Simulation summary

Q: What does PET-OMat-S (machine-learned potential) give for a 2D form of TaVAs2Br2 (ε_biax = -0.5% in plane)?
A: The total energy per atom referenced to zero strain is 0.373 meV/atom and the mean in-plane stress (σ_xx + σ_yy)/2 (negative in compression) is -0.342 N/m.

Task: estimate the AM05 result for Ni5PtMn2 in P4/mmm, no. 123.
Answer: V/N 11 A^3/atom

Task: estimate the DFT (PBEsol) result for Sn3Ge3Si6N16 in P1, no. 1 (biaxial ε_∥ = -0.75%, (010) plane) (remark: doubtful).
Answer: hole eff. mass (directional harmonic avg.) 1.615 m_0

Task: estimate the DFT (PBEsol) result for CrZrCaSrO6 in Pmmm, no. 47.
Answer: V/N 12 A^3/atom

Q: What does LDA+SOC give for SiGa in Fm-3m (remark: doubtful: it includes the strain energy of another functional's geometry)?
A: The ΔE relative to I-4m2 is 44.97 meV/atom.

Task: estimate the PET-OMAD-S (machine-learned potential) result for ordered In0.5Ga0.5Sb in P3m1, no. 156 (at 4.5 GPa) (remark: without LO-TO splitting).
Answer: top zone-centre optical mode 222 1/cm

Task: estimate the PBEsol+U result for MgWO4 in Cmcm.
Answer: V/N 13 A^3/atom
Experimentally, MgWO4 (P2/c) has a volume of 11.00 Å³/atom (diffraction).

Task: estimate the DFT (PBEsol) result for B1 gallium nitride.
Answer: energy relative to wurtzite 437.2 meV/atom

Q: What does MACE-MPA-0 (machine-learned potential) give for Al2Ir in P4/mmm, no. 123 (biaxial ε_∥ = +3%, (001) plane)?
A: The V/N is 18 A^3/atom.

Task: estimate the HSE06@PBE result for Ruddlesden-Popper strontium orthostannate in I4/mmm, no. 139.
Answer: calculated direct band gap 4.527 eV
When Sr2SnO4 (Cmce) is measured, the optical gap is 4.6 eV (roughly, at an unstated temperature, by optical absorption).

Q: What does DFT-LDA give for MgCdS2 in R-3m (+1.5% biaxial strain in the (0001) plane)?
A: The hole eff. mass (directional harmonic avg.) is 0.664 m_0, the total energy per atom referenced to zero strain is 3.891 meV/atom and the half-trace of the in-plane stress tensor (compression negative) is 2.221 GPa.

Q: What does PBE+D3 give for zinc-blende CdS in F-43m?
A: The V/N is 26 A^3/atom.
In the lab, it shows a volume of 24.81 Å³/atom (diffraction).

Task: estimate the DFT (PBEsol) result for lanthanum yttrium oxide (LaYO3) in P3m1, no. 156 (biaxially strained by +3% in the (0001) plane, cell otherwise fixed).
Answer: average nearest-neighbour interatomic distance 2.333 Å, d_min(La–first shell) 2.381 Å and maximum first-shell bond length around lanthanum 2.622 Å

Q: What does EAM (force field) give for cobalt aluminide (CoAl) in P2_13, no. 198 (+3.6% shear, axes [110] and [001])?
A: The total energy per atom referenced to zero strain is 3.381 meV/atom and the tangential stress is 2.716 GPa.

Q: What does PET-MAD-S 1.6 (machine-learned potential) give for Pb2SnSr in P4/mmm, no. 123 (at 1.5 GPa)?
A: The V/N is 30 A^3/atom.

Q: What does DFT (PBE) give for ordered W0.5Mo0.5Al5 in P312, no. 149 (uniaxial strain ∥ [1-100]: -1%)?
A: The average strain perpendicular to the loading direction is 0.202 %.

Q: What does DFT-LDA give for ordered Ga0.5Al1.5O3 in R3, no. 146 (biaxial ε_∥ = -1.5%, (0001) plane)?
A: The strain perpendicular to the (0001) plane is 0.886 %.

Q: What does mBJ give for Ge6SSe2Te3 in C2/m, no. 12 (at 3 GPa)?
A: The calculated direct band gap is 0.300 eV.

Q: What does DFT (PBE) give for LaCaNa3Se4 in P-43m, no. 215?
A: The CBM effective mass is 0.86 m_0.

Q: What does MEAM (force field) give for aluminum nitride (AlN) (biaxial ε_∥ = -1.6%, (10-10) plane)?
A: The total energy per atom referenced to zero strain is 4.666 meV/atom and the half-trace of the in-plane stress tensor (compression negative) is -4.262 GPa.

Q: What does PBE+D4 give for Al2O3 in R3m (-2.4% uniaxial strain along [0001])?
A: The CBM effective mass is 0.37 m_0.

Q: What does AM05 give for Na2Mg3P2S in P4/mmm, no. 123 (with the lattice vectors of Mg3Ag2P2S)?
A: The electronic DOS in a window of about ±0.2 eV centered on the Fermi energy is 0.229 states/eV per atom.

Task: estimate the PET-OMAD-S (machine-learned potential) result for W2CdMgO6 in Pmn2_1, no. 31 (biaxial ε_∥ = -3.6%, (010) plane).
Answer: total energy per atom referenced to zero strain 24.37 meV/atom and half-trace of the in-plane stress tensor (compression negative) -10.30 GPa

Q: What does DFT (PBEsol) give for CSiO4 in I-4, no. 82?
A: The CBM effective mass is 0.56 m_0.

Task: estimate the HSE06@PBE result for AlIn2P3 in P3m1, no. 156 (biaxial ε_∥ = -1%, (11-20) plane).
Answer: calculated band gap E_g 1.8 eV

Q: What does SCAN give for Co2NiB in Pnma, no. 62?
A: The electronic DOS in a window of about ±0.4 eV centered on the Fermi energy is 0.727 states/eV per atom, the DOS spin polarization near E_F is -55.84 % and the largest local spin magnetic moment μ_spin is 1.499 Bohr magnetons.

Task: estimate the r2SCAN meta-GGA result for YScB2N4 in P4/mmm.
Answer: electronic DOS in a window of about ±0.2 eV centered on the Fermi energy 0.236 states/eV per atom

Task: estimate the DFT (PBE) result for Fe3Ti3B in Fd-3m, no. 227.
Answer: magnetic moment per atom 0.6 μ_B/atom

Q: What does DFT (PBEsol) give for a 2D form of GeBi2Te4 (remark: doubtful)?
A: The E_vac − E_VBM is 4.7 eV.

Q: What does AM05 give for PbSi3C4 in P3m1, no. 156?
A: The E_form is 0.4 eV per atom.

Task: estimate the DFT (PBE) result for SnTiSrBaO6 in Pmmm, no. 47 (at 2.5 GPa) (remark: without LO-TO splitting).
Answer: top zone-centre optical mode 747 1/cm

Task: estimate the r2SCAN meta-GGA result for lead orthosilicate (Pb2SiO4) in I4/mmm, no. 139.
Answer: CBM effective mass 0.34 m_0